First-principles data

At the ωB97X level, SrAl2Te4 (space group I422) (-0.75% biaxial strain parallel to (001)) shows a calculated bandgap energy of 6.33 eV. At the HSE06 hybrid DFT level, HfV2O (space group Cmmm) (remark: doubtful: it relaxed to a cell whose proportions differ from the given one's by over 8%) shows a calculated bandgap energy of 0.00 eV. At the DFT-LDA level, Pb2Cd2S3Te (space group Pm) (ε_[010] = +4.5%, uniaxial) shows a calculated bandgap energy of 0.58 eV. At the HSE06 hybrid DFT level, Ag2B2TeS2Se (space group C2) (+2.4% biaxial strain parallel to (001)) shows a calculated bandgap energy of 2.06 eV. At the mBJ level, Te (tellurium) (space group P3_121) (ε_[0001] = -1%, uniaxial) shows a calculated bandgap energy of 0.82 eV. In experiments on unstrained Te (P3121), the band gap is 0.35 eV (300 K). At the optB86b-vdW level, InAl2AsSb2 (space group P3m1) shows a calculated bandgap energy of 0.00 eV. At the r2SCAN+SOC level, ordered Ti0.75Zr0.25Ru (space group Pmmm) shows a calculated bandgap energy of 0.00 eV. According to HSE06 hybrid DFT, tetragonal CsAgCl2 has a calculated bandgap energy of 3.60 eV. As measured, CsAgCl2 (Cmcm) has an optical gap of 4.17 eV (powder, UV-vis spectrum). At the r2SCAN meta-GGA level, Li2BaSrSb2 (space group P-3m1) shows a calculated bandgap energy of 1.04 eV. According to HISS, Ti2MnVPt4 (space group Cmmm) has a calculated bandgap energy of 0.00 eV. According to HSE06 hybrid DFT, PbPtS3Te (space group P3m1) has a calculated bandgap energy of 0.00 eV. According to DD-RSH-CAM, pyrochlore Lu2Ti2O7 (space group Fd-3m) (+1% uniaxial strain along [001]) has a calculated bandgap energy of 5.44 eV. According to HSE06 hybrid DFT, H4SnNI3 (space group R3) has a calculated bandgap energy of 2.43 eV. At the DD-r2SCANH level, SrBiAsO6 (space group P312) shows a calculated bandgap energy of 4.34 eV. According to r2SCAN meta-GGA, Ga4P3As (space group P3m1) (+1% biaxial strain in the (11-20) plane, other dimensions held) has a calculated bandgap energy of 1.34 eV. When GaP0.75As0.25 (alloy, F-43m) is measured, the band gap is 2.12 eV (300 K, indirect, single-crystal epitaxial film, optical measurement). At the HSE06 hybrid DFT level, Cu2InAlTeSe3 (space group P1) shows a calculated bandgap energy of 1.44 eV. At the r2SCAN meta-GGA level, MgInNO (space group Pmc2_1) shows a calculated bandgap energy of 0.95 eV. According to mBJ, ordered Sn0.5Ge0.5 (space group Imm2) ([010], [100] shear strain component = +3.38%) has a calculated bandgap energy of 0.00 eV. According to HSE06 hybrid DFT, TiNbCuAl5 (space group P4/mmm) has a calculated bandgap energy of 0.00 eV. According to MS-B86bl, ordered Hf0.5Zr0.5O2 (space group Cmmm) has a calculated bandgap energy of 3.92 eV. According to PBEsol+SOC, VCu3 (space group I4/mmm) (cell parameters taken from VNi3) has a calculated bandgap energy of 0.00 eV. At the mBEEF level, CdIn2SiAsP3 (space group Cm) shows a calculated bandgap energy of 1.50 eV. At the DD-RSH-CAM level, BaO (baria) (space group F-43m) shows a calculated bandgap energy of 4.98 eV. Experimentally, BaO (Fm-3m) has a band gap of 3.95 eV. At the BLYP level, Sc3Se2S (space group Immm) (ε_[001] = +2%, uniaxial) shows a calculated bandgap energy of 0.00 eV. At the HSE06 hybrid DFT level, CaPb2F6 (space group Immm) shows a calculated bandgap energy of 5.78 eV. At the HSE06 hybrid DFT level, CsVOBrCl3 (space group P1) shows a calculated bandgap energy of 2.19 eV. At the mBJ level, Pb2AlTaO6 (space group Fm-3m) (external pressure of 1.5 GPa) shows a calculated bandgap energy of 3.81 eV. At the DD-RSH-CAM level, K2InH5 (space group P4/mmm) shows a calculated bandgap energy of 3.52 eV. At the r2SCAN+D4 level, AsTe2 (space group C2/m) shows a calculated bandgap energy of 0.00 eV. At the HLE16 level, ZnSnN2 (zinc tin nitride) (space group R3m) shows a calculated bandgap energy of 0.00 eV. According to HSEsol, rutile tin(IV) oxide has a calculated bandgap energy of 2.67 eV. Experimentally, SnO2 (P42/mnm) has a band gap of 3.6 eV (bulk). According to TASK, SnGeO3 (space group R-3) has a calculated bandgap energy of 3.56 eV.